DFT results

FrNa₂LiCu₂P₂ (space group C2/m, monoclinic), 2 GPa by B3PW91 (remark: doubtful) => onset of strong absorption (10 per μm) 2.255 eV, reflectance at 589 nm 30.73 %, refractive index at 589 nm 3.464, extinction coefficient at 589 nm 0.270, refractive index at 193 nm 1.505, extinction coefficient at 193 nm 1.801
Sn (space group Pm-3m) by vdW-DF3-opt2 => volume 29 Å³ per atom [measured: Sn (I41/amd): volume = 27.06 Å³/atom (298 K, diffraction)]
Mn₂NiMg₃ (space group P4/mmm, tetragonal) by GGA-PBEsol => net moment 1.1 μB per atom
Cd₂CrAl₃O₈ (space group R3̄m, rhombohedral), same cell size and shape as Zn₂CrAl₃O₈ by GGA-PBEsol => net moment 0.2 μB per atom
EuCo4P3 (space group P4/mmm), +2% biaxial strain in the (001) plane by r2SCAN meta-GGA => volume 14 Å³ per atom
SrCaS₂O₈ (space group R3̄, rhombohedral), uniaxial strain ∥ [0001]: -0.8% by GGA-PBEsol => mean electron mass 0.49 electron masses
C2H6N4Se2 (space group P21/c) by HSE06+D3 => volume 11 Å³ per atom
CuGaCl4 (space group I-4) by PET-MAD-S 1.6 (machine-learned potential) => shear modulus (Hill average) 7.20 GPa, Young's modulus (Hill average) 17.81 GPa, elastic constant C11 15.81 GPa, elastic constant C12 4.57 GPa, elastic constant C13 12.10 GPa, elastic constant C33 25.11 GPa
NaInSnF₆ (space group P312, trigonal) by GGA-PBEsol => energy of formation -2.4 eV per atom
SrPdSb (space group P6₃/mmc, hexagonal) by MS1 (remark: doubtful: it includes the strain energy of another functional's geometry) => energy of formation -1.0 eV per atom
TiSn₂S₄Se₂ (space group Cm, monoclinic) by HSE06+D3 => computed smallest direct gap 1.494 eV
PtCu (space group C2, monoclinic), (100) plane strained biaxially by -2.4% by r2SCAN meta-GGA => energy relative to the unstrained cell 20.12 meV/atom, mean in-plane stress, positive in tension -10.21 GPa